* CoNi4Si10 (Immm, #71), neutral V(Ni) defect (site 1 of 2), 30-atom cell: GGA-PBEsol N(E) within ~0.4 eV of EF 0.264 states/eV per atom
* Sn2SeTe (C2/m, #12), 2D slab, 1 layer: LDA computed Eg^dir 0.660 eV
* D022 TiAl3 (I4/mmm), (100) surface, 7.7 Å film: GGA-PBE E_vac − EF 4.34 eV
* CsHF2 (caesium bifluoride), (100) thin film, about 9 Å thick (on the ordered crystal's own axes), with Br for the outermost F: GGA-PBEsol thickness t measured between outermost atomic centres 9.106 Å, distance from a substituted site to the nearest host atom in the film 1.803 Å
* Ag2CO3 (P21/m): GGA-PBEsol separation of the closest pair of atoms 1.286 Å
* ScGaN2 (R-3m, #166), S(N) defect, 1 in 14: GGA-PBEsol computed largest eigenvalue gap in the neighborhood of the Fermi level 1.549 eV, computed energy gap between occupied and unoccupied states 0.000 eV
* NaNbO2 (P63/mmc): SevenNet-0 (machine-learned potential) mean atomic volume 11.3 Å³ per atom [experiment: volume = 11.01 Å³/atom (diffraction)]
* SrAgNiAs2 (I-4m2, #119): PET-OMat-S (machine-learned potential) modulus of rigidity (Hill average) 23.85 GPa, VRH Young's modulus 64.19 GPa, second-order elastic constant C11 108.5 GPa, second-order elastic constant C12 44.89 GPa, second-order elastic constant C13 54.18 GPa, second-order elastic constant C33 99.33 GPa
* Si5Ge3 (P-43m), Sb substituting for Si (next to 4 Si), 1 in 40: GGA-PBE ΔE_sub 0.97 eV
* FeSb2 (Pnnm), (010) surface, 9.8 Å film: GGA-PBE mean nearest-neighbour distance 2.563 Å, film thickness (nucleus to nucleus) 8.586 Å, separation of the closest pair of atoms 2.544 Å
* Al2PSb (R3m, #160), Si(Sb) defect, 1 in 7: MACE-MPA-0 (machine-learned potential) ΔE_sub 0.53 eV
* bcc elemental potassium: WC N(E) within ~0.4 eV of EF 0.759 states/eV per atom
* CoCu3(111) surface (Pm-3m, #221), 4.1 Å film: GGA-PBE (remark: doubtful: it includes the strain energy of another functional's geometry) surface energy σ 1.42 J m-2
* CuPt-ordered GaAlAs2(11-20) surface (R3m, #160), 4.0 Å film: LDA CBM depth below vacuum 3.82 eV
* SrCaTe2 (P4/mmm), (110) surface, 19.4 Å film: LDA CBM depth below vacuum 3.09 eV
* zinc-blende gallium monoarsenide(110) surface (F-43m, #216), 10.0 Å film: PBE+SOC CBM depth below vacuum 3.98 eV [experiment: electron affinity = 4.07 eV (single crystal, (110) face, photoelectric threshold minus gap)]
* wurtzite aluminium nitride(10-10) surface (P63mc, #186), 16.2 Å film: GGA-PBEsol surface energy σ 2.33 J m-2
* YRu2P2 (I4/mmm): GGA-PBE (remark: doubtful: it includes the strain energy of another functional's geometry) E_f -1.03 eV atom⁻¹
* LiMgH3(11-20) surface (R3c, #161), 9.9 Å film: HSE06 computed Eg^dir 4.451 eV
* ringwoodite (dimagnesium silicate): HSE06@PBE computed band-gap energy 6.95 eV [experiment: Mg2SiO4 (forsterite, Pnma): band gap = 8.7 eV (300 K, normal-incidence specular reflectance)]
* In2PSb (P3m1), (11-20) surface, 6.6 Å film: r²SCAN (remark: doubtful: it includes the strain energy of another functional's geometry) surface energy σ 0.45 J m-2
* SnSiO4 (C2221, #20), N(O) defect (site 1 of 2), 1 in 16: WC total spin magnetic moment of the cell 1 Bohr magnetons, maximum atom-resolved spin moment 0.758 Bohr magnetons
* MgSiN2 (P3m1), (11-20) surface, 6.2 Å film: r²SCAN CBM depth below vacuum 2.79 eV
* Ga4AlSb5 (Imm2, #44): MACE-MPA-0 (machine-learned potential) modulus of rigidity (Hill average) 25.53 GPa, VRH Young's modulus 65.46 GPa